Simulation summary

In2CuAsS2 [I-4m2] was studied in DFT (r2SCAN), where its elastic constant (C11) equals 115 GPa, its elastic constant (C12) equals 32.9 GPa, its elastic constant (C13) equals 55.0 GPa, its elastic constant (C33) equals 84.1 GPa, its elastic constant (C44) equals 35.0 GPa and its elastic constant (C66) equals 16.4 GPa. WO9Se3 [Cc] was studied in r2SCAN+rVV10, where its hole mass (at 5° from a) equals 4.3 m_e, its hole mass (along b) equals 19 m_e and its hole mass (at 5° from the normal to the ab plane) equals 27 m_e. Within r2SCAN+U, Fe4O3F5 [Imm2] is found to have an energy of formation of -2.19 eV per atom. KSnAs [P63mc] was studied in DFT (r2SCAN), where its r2SCAN gap without the coupling equals 0.76 eV. As measured, it has a band gap of 0.65 eV (powder, diffuse reflectance).